Computed values

- BaHBr2 (P2/m): r2SCAN volume per atom 29 Å3/atom
- In4PAsSb2 (R3m), at 1.5 GPa: HSE06 volume per atom 30 Å3/atom
- BeCd$_3$TeS$_3$ (R3m, no. 160): PET-MAD-S 1.6 (machine-learned potential) volume per atom 24 Å3/atom
- LaPdAuZn (R3m): HSE06 volume per atom 22 Å3/atom
- TiNi2 (Fd-3m), -0.8% uniaxial strain along [001]: EAM (force field) volume per atom 13 Å3/atom
- gallium arsenide (GaAs) (P4$_2$/mnm, no. 136), under biaxial strain of +2.4% in the (001) plane: GFN1-xTB (tight binding) volume per atom 26 Å3/atom; vs measured: unstrained GaAs (F-43m): volume 22.59 Å³/atom (diffraction)
- CuSiAsS (R3m, no. 160): PBEsol volume per atom 19 Å3/atom
- SrGeSO$_6$ (P312, no. 149): r2SCAN+rVV10 volume per atom 12 Å3/atom
- CaCdSe$_2$ (P4/mmm, no. 123): vdW-DF-cx volume per atom 24 Å3/atom
- CuHg$_2$BSe$_4$ (I-4, no. 82): WC volume per atom 22 Å3/atom
- Mg$_2$ZnN$_2$ (I4/mmm, no. 139): r2SCAN volume per atom 12 Å3/atom
- ordered Mg$_{0.5}$Zn$_{0.5}$Se (P-4m2, no. 115): LDA volume per atom 24 Å3/atom